First-principles data

Q: What does PBEsol give for ErZrC₂ (R-3m, no. 166)?
A: The calculated band gap is 0.00 eV.

Task: estimate the r2SCAN result for ReRu3 (P63/mmc) (+2.25% biaxial strain in the (10-10) plane).
Answer: electronic density of states near the Fermi level (within about 0.2 eV) 0.680 states/eV per atom

Task: estimate the r2SCAN result for fluorite-type lutetium dihydride (Fm-3m, no. 225).
Answer: electronic density of states near the Fermi level (within about 0.2 eV) 0.182 states/eV per atom and Fermi velocity averaged over the Fermi surface 7.667 10⁵ m/s

Task: estimate the r²SCAN+rVV10 result for Ga₄AlAs₅ (R3m, no. 160).
Answer: calculated band gap 0.79 eV
In experiments on Al0.2Ga0.8As (alloy, F-43m), the band gap is 1.7 eV (film, host layers of quantum well solar cell).

Task: estimate the PBEsol result for barium chloride (BaCl₂) (Pnma, no. 62) ((001)-plane biaxial strain: -2.4%).
Answer: first-shell Ba bond distance (max.) 3.439 Å and strain perpendicular to the (001) plane 2.095 %

Task: estimate the PBE result for tellurium (Te) (P3₁21, no. 152).
Answer: volume per atom 34.0 Å^3/atom
Experiment gives it a volume of 33.99 Å³/atom (diffraction).

Q: What does rev-vdW-DF2 give for Ge3Ga2Te6 (R3m)?
A: The volume per atom is 27.3 Å^3/atom.

Task: estimate the PET-OMat-S (machine-learned potential) result for C15 SrPd₂.
Answer: volume per atom 20.8 Å^3/atom
Experiment gives it a volume of 19.77 Å³/atom (diffraction).

Q: What does HSE06@PBE give for a sheet of SnSSe (+2.25% uniaxial strain in its plane, at right angles to a shortest lattice vector, other dimensions held)?
A: The ionization potential is 6.63 eV.

Q: What does MACE-MPA-0 (machine-learned potential) give for PbSi3C4 (P3m1) (-0.75% uniaxial strain along [11-20])?
A: The volume per atom is 12.4 Å^3/atom.

Q: What does LAK give for Sc₂Ge₂Te₅ (P-3m1, no. 164) (P-3m1 ordering, 14% unlike pairs) (remark: doubtful: it includes the strain energy of another functional's geometry)?
A: The energy difference ΔE with respect to the P-3m1 arrangement having 29% dissimilar-atom pairs is -32.86 meV per atom.

Q: What does PBEsol give for nickel monosilicide (NiSi) (Pmmn, no. 59) (uniaxially strained by +2.4% along [010], zero transverse strain)?
A: The minimum optical phonon frequency ω_min at the Γ point (imaginary modes negative) is 170.3 1/cm.

Q: What does PBEsol give for PtAgCuNi (Pmmm)?
A: The formation energy per atom is 0.01 eV/atom.

Q: What does r2SCAN give for GaBAs₂ (P-4m2, no. 115)?
A: The elastic stiffness c33 is 190.7 GPa, the elastic stiffness c44 is 87.69 GPa, the Poisson's ratio (Voigt–Reuss–Hill average) is 0.201, the empirical Vickers hardness estimate is 11.10 GPa, the longitudinal wave velocity of the polycrystalline aggregate is 6.073 km s⁻¹ and the polycrystalline transverse sound velocity is 3.717 km s⁻¹.

Q: What does r²SCAN+rVV10 give for ReMoSe4 (P-3m1) (remark: doubtful: it includes the strain energy of another functional's geometry)?
A: The formation energy per atom is -0.43 eV/atom.

Q: What does r2SCAN give for Ca₃SiS (P3m1, no. 156)?
A: The calculated E_g (direct) is 1.084 eV.

Q: What does LDA give for HfNb₅N₆ (C2/m, no. 12) (-1.2% axial strain in the [100] direction)?
A: The electronic density of states near the Fermi level (within about 0.4 eV) is 0.351 states/eV per atom, the E(ε) − E(0) is 1.817 meV per atom and the uniaxial stress (tension positive) is -4.099 GPa.

Q: What does r2SCAN give for tungsten trioxide (WO₃) (Cmcm, no. 63) (+2.4% axial strain in the [001] direction)?
A: The first-shell W bond distance (max.) is 2.068 Å and the average lateral strain is -0.673 %.

Task: estimate the PBE result for W₃Mo (R-3m, no. 166) ((0001) biaxial strain, ε_∥ = +2%, ε_⊥ = 0).
Answer: electronic density of states near the Fermi level (within about 0.2 eV) 0.506 states/eV per atom, Fermi velocity averaged over the Fermi surface 7.329 10⁵ m/s, E(ε) − E(0) 25.42 meV per atom and half-trace of the in-plane stress tensor (compression negative) 12.32 GPa

Task: estimate the HSE06@PBE result for SrAu₂O₄ (I4₁/a, no. 88).
Answer: calculated band gap 3.39 eV

Task: estimate the HSE06@PBE result for TaNbO₅ (P2₁/m, no. 11).
Answer: calculated band gap 3.74 eV

Task: estimate the r2SCAN result for Ca2H3PO6 (P-62m).
Answer: m_e* 0.59 m_e

Task: estimate the r2SCAN result for alpha-cristobalite-like carbon dioxide.
Answer: volume per atom 7.5 Å^3/atom
Experiment gives CO2 (Pa-3) a volume of 14.82 Å³/atom (150 K, diffraction).

Q: What does MACE-MPA-0 (machine-learned potential) give for Ge₂ZrSnO₆ (Fm-3m, no. 225)?
A: The volume per atom is 13.8 Å^3/atom.